## hexagonal WSi2 (P6222), -0.8% uniaxial strain along [1-100]
DFT-r2SCAN results
cell volume per atom: 13.3 A^3/atom
experimental value: unstrained WSi2 (I4/mmm): volume 13.48 Å³/atom (diffraction)